DFT (PBEsol) gives Zr-site Ti (Ti_Zr) (site 2 of 3) in triclinic HfZr5N6 in P-1, No. 2 (on 1 of 10 sublattice sites) a cell parameter a of 3.196 Å, a b lattice parameter of 5.538 Å, a cell length c of 8.452 Å, an average distance from the impurity site to the 6 nearest atoms of 2.223 Å and a per-atom volume change ΔV/V0 of -1.540 %. In experiments on LiTaO3 (R3c), the density is 7.454 g/cm³. DFT (PBE) predicts that ilmenite-type lithium tantalate has a cell parameter a of 5.246 Å, a cell length c of 14.45 Å, a mass density of 6.824 g/cm3, a mean NN distance of 1.965 Å and a separation of the closest pair of atoms of 1.916 Å. DFT (PBE) predicts that hexagonal BaSrZn2Ge2 in P-6m2, No. 187 has a cell parameter a of 4.389 Å and a cell length c of 9.619 Å. r2SCAN meta-GGA gives Zr2TaC2N in I4/mmm a cell parameter a of 3.259 Å and a cell length c of 13.73 Å. DFT (PBEsol) gives Hg-site Cu (Cu_Hg) (site 1 of 3) in monoclinic Cd3Hg3STe5 in Cm, No. 8 (on 1 of 9 sublattice sites) a cell parameter a of 16.68 Å, a b lattice parameter of 4.471 Å, a cell length c of 10.71 Å, an average distance from the impurity site to the 4 nearest atoms of 2.506 Å and a per-atom volume change ΔV/V0 of -2.262 %. DFT (PBEsol) predicts that S-site Cl (Cl_S) in a sheet of niobium disulfide (NbS2) (on 1 of 24 sublattice sites) has a cell parameter a of 3.342 Å, a separation of the outermost nuclei along the surface normal of 3.253 Å, an average distance from the impurity site to the 3 nearest atoms of 2.665 Å and a relative change in area per atom of 0.898 %. DFT (PBEsol) predicts that orthorhombic TiNiS2 in Imm2, No. 44 has a cell parameter a of 3.300 Å, a b lattice parameter of 11.24 Å, a cell length c of 6.169 Å, a mass density of 4.954 g/cm3, a mean NN distance of 2.283 Å and a separation of the closest pair of atoms of 2.192 Å. Experimentally, TaRu2Al (Fm-3m) has a = 6.13 Å (powder X-ray diffraction). DFT (PBEsol) predicts that Heusler TaRu2Al in Fm-3m has a cell parameter a of 6.121 Å, a mass density of 11.88 g/cm3, a mean NN distance of 2.651 Å and a separation of the closest pair of atoms of 2.651 Å. DFT (PBEsol) predicts that triclinic InGaAl2Sb4 in P1, No. 1 has a cell parameter a of 4.408 Å, a b lattice parameter of 7.631 Å and a cell length c of 7.652 Å. DFT (PBEsol) gives Hf-site Pb (Pb_Hf) in tetragonal HfTi2N3 in I4/mmm, No. 139 (on 1 of 5 sublattice sites) a cell parameter a of 3.095 Å, a cell length c of 13.13 Å, an average distance from the impurity site to the 6 nearest atoms of 2.352 Å and a per-atom volume change ΔV/V0 of 3.579 %. r2SCAN meta-GGA predicts that Rb substituting for K (4-fold site) in K3TaO8 in I-42m (1 in 6) has a cell parameter a of 6.866 Å, a cell length c of 7.781 Å, an average distance from the impurity site to the 4 nearest atoms of 2.769 Å and a per-atom volume change ΔV/V0 of 1.794 %. r2SCAN meta-GGA predicts that Mg substituting for Ni in KNi2Se2 in I4/mmm (1 in 10) has a cell parameter a of 3.939 Å, a cell length c of 13.24 Å, an average distance from the impurity site to the 4 nearest atoms of 2.534 Å and a per-atom volume change ΔV/V0 of 3.039 %. DFT (PBE) predicts that tetragonal RhCoAl2 in P4/mmm, No. 123 has a cell parameter a of 2.940 Å, a cell length c of 5.829 Å, a mass density of 7.114 g/cm3, a mean NN distance of 2.517 Å and a separation of the closest pair of atoms of 2.495 Å. When ZrN (Fm-3m) is measured, a = 4.57 Å (face-centred cubic, powder, X-ray diffraction) and the density is 7.32 g/cm³ (fcc). DFT (PBE) gives rock-salt ZrN in Fm-3m a cell parameter a of 4.595 Å, a mass density of 7.206 g/cm3, a mean NN distance of 2.297 Å and an avg. distance from N to its 6 NNs of 2.297 Å. DFT (PBEsol) predicts that monoclinic ZrTiN2 in C2/m, No. 12 has a cell parameter a of 5.381 Å, a b lattice parameter of 9.340 Å, a cell length c of 5.368 Å, a mass density of 6.536 g/cm3, a mean NN distance of 2.146 Å and an angle β between the conventional lattice vectors a and c of 109.2 degrees. PBE+D3(BJ) predicts that Sb-site Ge (Ge_Sb) (site 3 of 3) in monoclinic BiSb3Se2Te4 in Cm, No. 8 (on 1 of 9 sublattice sites) has a cell parameter a of 7.256 Å, a b lattice parameter of 4.182 Å, a cell length c of 19.70 Å, an average distance from the impurity site to the 6 nearest atoms of 2.967 Å and a per-atom volume change ΔV/V0 of -1.421 %. When AlP (F-43m) is measured, the density is 2.38 g/cm³ (298 K). DFT (PBEsol) gives wurtzite aluminum phosphide in P63mc, No. 186 a cell parameter a of 3.862 Å, a cell length c of 6.340 Å, a mass density of 2.351 g/cm3, a mean NN distance of 2.367 Å and a separation of the closest pair of atoms of 2.367 Å. DFT (PBE) predicts that NiCuZn2 in Pmmm (under -2.4% of biaxial strain in the (010) plane ({001} on the underlying tetragonal axes)) has a cell parameter a of 2.633 Å, a b lattice parameter of 3.562 Å and a cell length c of 5.303 Å. DFT (PBE) predicts that MoSiC2 in R3m has a cell parameter a of 3.113 Å, a cell length c of 16.77 Å, a mass density of 5.239 g/cm3, a mean NN distance of 1.937 Å and a separation of the closest pair of atoms of 1.879 Å. r2SCAN meta-GGA predicts that Si-site Sn (Sn_Si) (next to 4 Pt, 3 Ti and 2 Zr) in orthorhombic ZrTiPt2Si2 in Pmn21, No. 31 (on 1 of 8 sublattice sites) has a cell parameter a of 3.907 Å, a b lattice parameter of 6.553 Å, a cell length c of 7.521 Å, an average distance from the impurity site to the 9 nearest atoms of 2.758 Å and a per-atom volume change ΔV/V0 of 2.874 %. DFT (PBEsol) gives tetragonal GaAl4P5 in I-4, No. 82 a cell parameter a of 8.641 Å and a cell length c of 5.465 Å. PBE+D3(BJ) gives trigonal Ga4Se3S in P3m1, No. 156 a cell parameter a of 3.739 Å and a cell length c of 15.78 Å. DFT (PBE) gives As substituting for Se in CuAlSSe in Cm (under -2.25% of biaxial strain in the (11-20) plane (on the ordered crystal's own axes), 1 in 9) a cell parameter a of 6.573 Å, a b lattice parameter of 3.928 Å, a cell length c of 6.650 Å, an average distance from the impurity site to the 4 nearest atoms of 2.425 Å and a per-atom volume change ΔV/V0 of -0.218 %. Experiment gives Cs2O (R-3m) a = 4.256, c = 18.99 Å (anti-CdCl2 type, single crystal, single-crystal X-ray diffraction) and a density of 4.65 g/cm³ (hexagonal, 298 K). DFT (PBE) predicts that rhombohedral cesium oxide (Cs2O) in R-3m, No. 166 has a cell parameter a of 4.243 Å, a cell length c of 22.51 Å, a mass density of 4.000 g/cm3, a mean NN distance of 2.881 Å and a separation of the closest pair of atoms of 2.881 Å.